Experimentally, La2MgTiO6 (P21/c) has a volume of 12.10 Å³/atom (diffraction). Within HSEsol, double perovskite lanthanum magnesium titanate is found to have a volume of 11.8 Å³ per atom.